DFT results

At the DFT-HSE06 level, SrMgZn₂H₇F in Amm2 shows an enthalpy of formation of -0.43 eV/atom.
According to MACE-MPA-0 (machine-learned potential), CdZnS2 in R3m (-2.4% uniaxial strain along [0001], other dimensions held) has a strain energy per atom of 4.711 meV/atom and a tension-positive uniaxial stress of -2.750 GPa.
According to PET-OMAD-S (machine-learned potential), InGa₅Sb₆ in P31m has an arithmetic mean of the Voigt and Reuss shear moduli of 24.33 GPa, a Hill Young's modulus E_H of 62.30 GPa, an elastic modulus C11 of 81.45 GPa, an elastic modulus C12 of 34.62 GPa, an elastic modulus C13 of 24.44 GPa and an elastic modulus C33 of 95.14 GPa.
According to PBEsol+D4, Rb₂Li₄PSb in Pmm2 (remark: doubtful) has a directional harmonic mean hole mass ⟨1/m_h*⟩⁻¹ of 0.367 m_e.
According to sX-LDA, Sr₂ZnSeO₆ in Fm3̄m has an atomic volume of 10.9 Å³ per atom.
According to DFT-PBEsol, MgLu₂O₄ in Cmce (remark: doubtful) has a directional harmonic mean hole mass ⟨1/m_h*⟩⁻¹ of 2.287 m_e.
At the MACE-MPA-0 (machine-learned potential) level, LaHgSbO in P4/nmm shows an arithmetic mean of the Voigt and Reuss shear moduli of 13.36 GPa, a Hill Young's modulus E_H of 37.38 GPa, an elastic modulus C11 of 84.10 GPa, an elastic modulus C12 of 75.16 GPa, an elastic modulus C13 of 46.60 GPa and an elastic modulus C33 of 68.88 GPa.
At the DFT-r2SCAN level, Sc2Ti2O7 in C2/m shows an enthalpy of formation of -3.60 eV/atom.
At the DFT-r2SCAN level, tetragonal Fe₂B shows a unit-cell edge length a of 5.088 Å, a lattice parameter c of 4.237 Å, a theoretical density of 7.417 g/cm³, a ⟨d_NN⟩ of 2.153 Å, a minimum distance from Fe to its nearest neighbors of 2.170 Å and a maximum distance from Fe to its first-shell neighbors of 2.719 Å. In experiments on it, a = 5.109, c = 4.249 Å (tetragonal I4/mcm, 0 K) and the density is 7.43 g/cm³.
According to MS0, In₂Al₂N₃As in R3m has an enthalpy of formation of -0.47 eV/atom.
According to r²SCAN+SOC, TaPt5 in C2/m (+3% biaxial strain in the (001) plane) has an atomic volume of 15.9 Å³ per atom.
At the DFT-PBEsol level, GaAlWO6 in P-31c shows an atomic volume of 9.9 Å³ per atom.
According to DFT-r2SCAN, ZrV₃B₈ in P6/mmm has a theoretical density of 5.470 g/cm³, a ⟨d_NN⟩ of 1.951 Å, a unit-cell edge length a of 3.031 Å, a lattice parameter c of 12.61 Å and a mean distance d_avg of the 12 nearest atoms from the Zr site of 2.521 Å.
At the MS2 level, SbNO in Cc (biaxial ε_∥ = +1%, (001) plane) shows an atomic volume of 20.1 Å³ per atom.
At the r²SCAN+rVV10 level, Cu₂InGaTe₂Se₂ in Fmm2 shows an atomic volume of 25.5 Å³ per atom.
At the SCAN level, Ba₂AuAs in Fm3̄m (remark: doubtful: it includes the strain energy of another functional's geometry) shows an enthalpy of formation of -1.13 eV/atom.
At the DFT-HSE06 level, NaZn₂AlSe₃S in Cm (remark: doubtful) shows a directional harmonic mean hole mass ⟨1/m_h*⟩⁻¹ of 0.504 m_e.
According to r²SCAN+D3(BJ), Zr₃RhAl₃Sn₂ in P6̄2m has an atomic volume of 19.1 Å³ per atom.
At the r²SCAN+D3(BJ)-ATM level, TaSnSSe₃ in P3m1 (+3% [112̄0]/[11̄00] shear strain) shows a theoretical band gap of 0.00 eV.
According to DFT-PBEsol, K₂Li₄BiSb in Pmm2 (uniaxially strained by -1.5% along [001]) (remark: without LO-TO splitting) has a highest-frequency Γ mode without LO–TO splitting of 385 cm-1.
According to DFT-PBEsol, rock salt HgO has an atomic volume of 14.1 Å³ per atom. In the lab, HgO (Imm2) shows a volume of 16.13 Å³/atom (diffraction).
According to DFT-r2SCAN, CoAuIn₄ in P4/mmm has a DOS near E_F (about ±0.2 eV) of 0.565 states/eV per atom.
According to optB88-vdW, MgCuAl in Imma (at a pressure of 15 GPa) has an atomic volume of 13.8 Å³ per atom.
At the DFT-PBEsol level, Al₅InAs₆ in P3̄1m (uniaxially strained by -2% along [11̄00]) shows a theoretical band gap of 0.00 eV.
At the DFT-r2SCAN level, K3Ta2NbO9 in Cmmm shows a theoretical band gap of 2.34 eV.
According to DFT-HSE06, Pd4GeSi in P4mm has a DOS near E_F (about ±0.2 eV) of 0.128 states/eV per atom, an arithmetic mean of the Voigt and Reuss shear moduli of 51.19 GPa, a Hill Young's modulus E_H of 139.4 GPa, an elastic modulus C11 of 197.8 GPa, an elastic modulus C12 of 160.1 GPa and an elastic modulus C13 of 124.1 GPa.
According to PET-MAD-S 1.6 (machine-learned potential), V₅Pt in Cmmm (remark: without LO-TO splitting) has a highest-frequency Γ mode without LO–TO splitting of 283 cm-1.
According to rev-vdW-DF2, PtS₂ in P6₃mc ((0001) plane strained biaxially by +1.6%, remaining dimensions unchanged) has a strain energy per atom of 6.413 meV/atom and a half-trace of the in-plane stress tensor (compression negative) of 3.567 GPa.
According to DFT-r2SCAN, Ta₄CSb₂P in P3̄m1 has a theoretical density of 12.14 g/cm³, a ⟨d_NN⟩ of 2.471 Å, a unit-cell edge length a of 3.517 Å, a lattice parameter c of 12.90 Å and a mean distance d_avg of the 3 nearest atoms from the Ta site of 2.335 Å.
At the DFT-HSE06 level, MgRh₂PdB in P4/mmm shows an atomic volume of 13.6 Å³ per atom.
According to DFT-PBEsol, ScAuO3 in Cmmm (remark: doubtful) has a static relative permittivity of 18.9.
According to DFT-HSE06, SrIrGe3 in Fmm2 has a DOS near E_F (about ±0.4 eV) of 0.307 states/eV per atom.